Simulation summary

According to DD-PBE0+SOC, Sr₂SiO₄ in No. 11 (4 GPa) has a calculated band gap of 8.2 eV.

According to PBEsol, Zn₃Ga₃Si₂TaO₁₄ in No. 150 (remark: without LO-TO splitting) has a highest phonon wavenumber at q = 0 (without LO–TO splitting) of 994 cm⁻¹.

According to r2SCAN+D3(BJ), ScSeF in No. 12 has a V/N of 18 Å^3/atom.

According to LDA, Sn₂Ni in No. 225 has a V/N of 19 Å^3/atom.

At the HSE06 level, CaRu2GeAs in I4mm (+1% biaxial strain in the (100) plane) shows a near-Fermi-level density of states (DOS, window half-width ≈ 0.2 eV) of 0.385 states/eV per atom, a ΔE vs. the undeformed cell of 2.515 meV per atom and an average in-plane normal stress (+ tensile, − compressive) of 2.208 GPa.

According to r2SCAN+rVV10, Mo₂O₂IBr₃ in No. 1 has a spin polarization near EF of 15.44 %.

According to r2SCAN, HfNb3Se6 in R-3 has a V/N of 24 Å^3/atom.

At the vdW-DF-cx level, BN in No. 187 (uniaxially strained by +0.5% along [0001]) shows a V/N of 9 Å^3/atom. In the lab, unstrained BN (F-43m) shows a volume of 5.91 Å³/atom (diffraction).